| crystal | symmetry | case | theory | result | measured |
|---|---|---|---|---|---|
| LiMgHgIn | F-43m | - | r²SCAN | volume per atom 20.0 Å³/atom | - |
| KInS2 | R-3m | - | r²SCAN | volume per atom 24.0 Å³/atom | KInS2 (C2/c): volume 27.91 Å³/atom (diffraction) |
| Nb2BAs | P63/mmc | - | phonons alone in PBEsol, at 300 K | 300 K mean free path of conduction electrons 9.2 nm | - |
| copper tantalum nitride (CuTaN2) | P21/m | - | GGA-PBEsol | volume per atom 12.1 Å³/atom | CuTaN2 (R-3m): volume 12.38 Å³/atom (293 K, diffraction) |
| Li2PdAg2 | R-3m | - | phonons alone in r2SCAN, at 300 K | 300 K mean free path of conduction electrons 30.1 nm | - |
| FeSbTe | P21/c | - | r²SCAN | ΔE_f -0.01 eV per atom | - |
| LuCCl | C2/m | - | r2SCAN+rVV10 | transparency bandwidth above the lowest plasmon energy 0.21 eV; width of the energy window where the principal components of Re ε differ in sign 2.40 eV; CIELAB chroma 19; L* 66; a* (CIE 1976 L*a*b*) -5; colour coordinate b* 19 | - |
| NbRhZn2 | F-43m | - | r²SCAN | crystal density 9.25 g/cm³; ΔE vs. competing phases 85 meV atom⁻¹; cohesive energy (E_coh) 4.03 eV per atom; density of states at the Fermi level 0.07 per eV per atom | - |
| Cs2KLuF6 | Fm-3m | - | r²SCAN | ε_∞ 2.16; min. optical phonon freq. (Γ point) -33 cm⁻¹; highest Γ-point phonon frequency including LO–TO splitting 499 cm⁻¹ | - |
| LiNbO3-type magnesium titanate | R3c | temperature: 300 | Boltzmann equation in PBEsol | average lattice thermal conductivity at 300 K from the Boltzmann transport equation (PBEsol) 11.24 W/(m·K) | MgTiO3 (R-3): thermal conductivity 6.7 W/(m K) (ceramic, 298 K, 1.7% porosity) |
| MoSI | F-43m | start: r²SCAN | G0W0@r2SCAN | minimum direct gap from r²SCAN-based G₀W₀ 1.72 eV; minimum direct gap minus fundamental gap from G0W0 on top of r2SCAN 0.06 eV | - |
| rubidium calcium hydride (RbCaH3) | Pm-3m | - | r²SCAN | highest zone-centre vibrational wavenumber excluding the longitudinal-optical (LO) shift 1125 cm⁻¹; minimum optical vibrational frequency 106 cm⁻¹; frequency of H vibrating in phase with its periodic images 737 cm⁻¹ | - |
| orthoenstatite-type magnesium metagermanate | - | - | HSE | computed smallest direct band-gap energy E_g,dir 4.99 eV | optical gap 5.68 eV (polycrystal, 295 K, diffuse reflectance) |
| TaSiTe | P4/nmm | - | r2SCAN+rVV10 | crystal density 8.88 g/cm³; ΔE vs. competing phases 57 meV atom⁻¹; cohesive energy (E_coh) 5.65 eV per atom; density of states at the Fermi level 0.39 per eV per atom | - |
| magnesium fluoride (MgF2) | I4/m | - | r2SCAN+rVV10 | net spin moment 0.00 μ_B/atom | - |
| CaZnSb2 | P4/nmm | wavelength: 633, thickness: 10 | PBEsol, from the optical spectrum | free-carrier plasma energy 4.34 eV | - |
| Li3LaBi2 | P-3m1 | - | HSE | computed smallest direct band-gap energy E_g,dir 1.08 eV | - |
| Ca3AsN | P63/mmc | - | r2SCAN+rVV10 | crystal density 3.20 g/cm³; ΔE vs. competing phases 113 meV atom⁻¹; cohesive energy (E_coh) 4.12 eV per atom | - |
| Ra2SnO4 | I4/mmm | - | r²SCAN | computed band-gap energy 2.95 eV | - |
| AlO(NO3) | P21/m | - | r2SCAN+rVV10 | computed band-gap energy 3.78 eV | - |
| ScBeSi | P-6m2 | - | GGA-PBE | volume per atom 15.1 Å³/atom | - |
| CaHgSn | P63mc | temperature: 300 | r²SCAN | zero-doping thermoelectric power at 300 K common to the two scattering models 0 μV K⁻¹ | - |
| uranyl bromide (UO2Br2) | Cmmm | - | r2SCAN+D4 | volume per atom 25.8 Å³/atom | - |
| CsBaSb | P-6m2 | - | r2SCAN+rVV10 | ΔE_f -0.71 eV per atom | - |
| niobium oxytribromide (NbOBr3) | C2 | - | r2SCAN+rVV10 | crystal density 4.44 g/cm³; ΔE vs. competing phases -13 meV atom⁻¹; cohesive energy (E_coh) 4.38 eV per atom | - |
| Na3PO4 | Pnma | - | r²SCAN | ε_∞ 2.30; minimum optical vibrational frequency 59 cm⁻¹; highest Γ-point phonon frequency including LO–TO splitting 1112 cm⁻¹; Pekar factor 1/ε_∞ − 1/ε_0 0.310 | - |
| LiCu4As | Cmcm | - | r2SCAN+rVV10 | net spin moment 0.00 μ_B/atom | - |
| SrMg2MoN4 | I-42m | - | r²SCAN | net spin moment 0.00 μ_B/atom | - |
| lithium metathiogermanate (Li2GeS3) | Imm2 | - | r²SCAN | volume per atom 20.1 Å³/atom | - |
| LaGaSe2 | R-3m | - | r2SCAN, of the electrons alone, at long wavelengths | optical birefringence 0.004; n 2.861 | - |
| NaBaHI | P4/nmm | - | r2SCAN+rVV10 | net spin moment 0.00 μ_B/atom | - |
| Li7PbSi2 | Cmmm | - | GGA-PBEsol | crystal density 3.33 g/cm³; density of states at the Fermi level 0.20 per eV per atom | - |